First-principles data

## ZnGeN2 (space group P3m1, No. 156), +1.6% isotropic strain within the (10-10) plane
DFT-PBE results
volume: 12.2 Å³ per atom
expt.: unstrained ZnGeN2 (Pna21): volume 11.40 Å³/atom (diffraction)